Calculated properties

1. CuSn2O3 in P4mm, +0.75% [110] uniaxial strain: rev-vdW-DF2 average volume per atom 16.3 A^3/atom
2. MoZrCN in P4mm: r²SCAN density of states within about 0.2 eV of the Fermi energy 0.538 states/eV per atom
3. LaNd2SnO in P4/mmm, (001) plane strained biaxially by -1%: PET-OMat-S (machine-learned potential) average volume per atom 24.8 A^3/atom
4. Pb3ZnS4 in Pmm2: GGA-PBEsol formation energy -0.50 eV atom⁻¹
5. CaSeF6 in C2/m: MS1 (remark: doubtful) hole eff. mass (directional harmonic avg.) 1.958 m_e
6. RhPtAl2 in Fm-3m, on the lattice of RhNiAl2: GGA-PBEsol computed electronic band gap 0.00 eV
7. C6N6O3 in P21, (001) plane strained biaxially by +2.25%: r2SCAN+D3(BJ) d_max from O to its first coordination shell 1.383 Å
8. CuCr5Se8 in F-43m: GGA-PBEsol formation energy -0.42 eV atom⁻¹
9. alpha-SnO, -1.2% [110] uniaxial strain: HSE06+D3(BJ) average volume per atom 16.4 A^3/atom [measured: unstrained SnO (P4/nmm): volume = 18.13 Å³/atom (296 K, diffraction)]
10. C18H4Cl4As4S4 in P-1, +1.5% [001] uniaxial strain: rVV10 (remark: doubtful) hole eff. mass (directional harmonic avg.) 2.870 m_e
11. Sc2IrNi2Pt in C2/c, [001]–[010] shear strain: +1.12%: vdW-DF2 computed electronic band gap 0.00 eV
12. Zn4SiGeO8 in C2/m: GGA-PBEsol electron effective mass 0.26 m_e
13. Nb2AgTe4 in P3m1: HSE density of states within about 0.2 eV of the Fermi energy 0.422 states/eV per atom
14. ReSTe in P63mc: r2SCAN+rVV10 formation energy -0.08 eV atom⁻¹
15. Pb4SSe2Te in I-42m: PET-OMat-S (machine-learned potential) formation energy -0.36 eV atom⁻¹
16. Co3Ni in P63/mmc, -1.6% uniaxial strain along [1-100]: GGA-PBEsol mean ε_trans 0.458 %